Simulation summary

* yttrium aluminum arsenide YAlAs2 [No. 123]: DFT-LDA volume 21.5 Å^3/atom
* B2 YZn [No. 221]: GGA-PBE enthalpy of formation -0.36 eV per atom; vs expt.: formation enthalpy = -89.79 kJ/mol (powder, 298 K, zinc vapour pressure by dew point)
* SiCN2H5BrCl2 [No. 25], P = 1 GPa: HSE06@PBE calculated direct band gap 1.671 eV
* strontium ruthenium iron oxide Sr2RuFeO6 [No. 123]: rVV10 (remark: doubtful) spin polarisation near the Fermi level 7.10 %
* In5P2As3 [R3m]: TPSS (remark: doubtful: it includes the strain energy of another functional's geometry) enthalpy of formation -0.19 eV per atom
* potassium iron telluride KFeTe2 [No. 15], +3% equibiaxial strain in (010): GGA-PBE largest local spin magnetic moment μ_spin 2.965 μ_B, E(ε) − E(0) 6.087 meV/atom, ⟨σ∥⟩ (tension positive) 0.900 GPa
* lead calcium titanium oxide PbCaTi2O6 [No. 123]: GGA-PBEsol cell length a 3.878 Å, lattice constant c 7.767 Å, ρ_calc 6.240 g/cm3, mean distance to the closest neighbouring atom 2.087 Å, shortest bond length from Ti to its first coordination sphere 1.902 Å, maximum distance from Ti to its first-shell neighbors 1.982 Å
* In2GaAlS5O [No. 8], -2.4% axial strain in the [010] direction: HSE06@PBE calculated band gap 1.30 eV
* zirconium oxide ZrO2 [No. 29], -1.5% biaxial (001) strain at constant perpendicular cell length: CHGNet 0.3.0 (machine-learned potential) E(ε) − E(0) 6.941 meV/atom, ⟨σ∥⟩ (tension positive) -6.730 GPa
* Sn2GeSeTe2 [No. 164]: BLYP volume 32.0 Å^3/atom
* CdI2-type PtSe2: DFT-LDA volume 20.0 Å^3/atom; vs expt.: volume = 20.18 Å³/atom (diffraction)
* tin tungsten oxide SnWO5 [No. 26]: GGA-PBE volume 18.1 Å^3/atom
* mercury sulfide HgS [No. 186], +1.5% equibiaxial strain in (0001): Stillinger-Weber (force field) lowest optical phonon frequency at Γ (imaginary shown as negative) 38.09 cm^-1
* scandium bismuth gallium oxide ScBi2GaO6 [No. 146], lattice parameters set to ScBi2AlO6 values: GGA-PBEsol conduction-band effective mass 0.64 m₀
* ZrPCl [No. 156], +2.4% biaxial (0001) strain at constant perpendicular cell length: PBE+D3(BJ) lowest optical phonon frequency at Γ (imaginary shown as negative) 126.8 cm^-1
* lanthanum yttrium titanium oxide La2YTiO6 [No. 156]: SevenNet-l3i5 (machine-learned potential) enthalpy of formation -3.15 eV per atom
* magnesium cadmium zinc telluride MgCdZnTe3 [No. 156]: GGA-PBEsol conduction-band effective mass 0.09 m₀
* platinum palladium silicide PtPdSi2 [No. 11], -1% equibiaxial strain in (010): GGA-PBE calculated band gap 0.00 eV
* Co2PtPd2Si5 [P4mm]: PET-OMat-S (machine-learned potential) enthalpy of formation -0.28 eV per atom
* barium titanium lead oxide Ba2TiPbO6 [No. 123]: GGA-PBE conduction-band effective mass 0.28 m₀
* WMo3S4Se4 [No. 156]: PBE+D3(BJ) cell length a 3.211 Å, lattice constant c 24.85 Å, ρ_calc 6.851 g/cm3, mean distance to the closest neighbouring atom 2.456 Å, shortest bond length from Mo to its first coordination sphere 2.404 Å, maximum distance from Mo to its first-shell neighbors 2.523 Å
* chromium iron cobalt silicide CrFeCoSi [No. 216], P = 20 GPa: MACE-MPA-0 (machine-learned potential) volume 10.2 Å^3/atom
* yttrium oxide Y2O3 [No. 167], -0.75% equibiaxial strain in (0001): GGA-PBE total (electronic + ionic) dielectric constant 16.3; vs expt.: Y2O3 (Ia-3): static permittivity = 15 (gate dielectric)
* GeSc2TeS3 [Imm2], +2.4% biaxial strain in the (001) plane: PET-OMat-S (machine-learned potential) volume 24.0 Å^3/atom
* In2PAs [No. 156]: GGA-PBE Voigt–Reuss–Hill shear modulus 27.11 GPa, E_Hill 69.47 GPa, C11 91.99 GPa, C12 38.21 GPa, C13 27.32 GPa, C33 107.4 GPa
* tetragonal SrSnO3 [I4/mcm]: rigid-ion Morse (force field) volume 13.4 Å^3/atom; vs expt.: SrSnO3 (Pnma): volume = 13.07 Å³/atom (diffraction)
* Cr2RuBC [Pnnm]: GGA-PBE largest local spin magnetic moment μ_spin 0.000 μ_B
* InGa2PBi2 [No. 119], +2% uniaxial deformation along [100], cell otherwise fixed: DFT-LDA average DOS within approximately ±0.2 eV of the Fermi level 0.152 states/eV per atom
* zirconium tungsten tantalum carbide ZrWTaC3 [No. 156], lattice parameters set to TiWTaC3 values: GGA-PBEsol calculated band gap 0.00 eV
* vanadium tungsten phosphide V2WP3 [No. 190]: r²SCAN average DOS within approximately ±0.4 eV of the Fermi level 0.446 states/eV per atom
* Mg2PBr [No. 160], -3% equibiaxial strain in (11-20): GW (G₀W₀@PBE) calculated direct band gap 1.187 eV
* LaCuOSe [No. 129]: GGA-PBE (remark: without LO-TO splitting) top zone-centre optical mode 423 cm^-1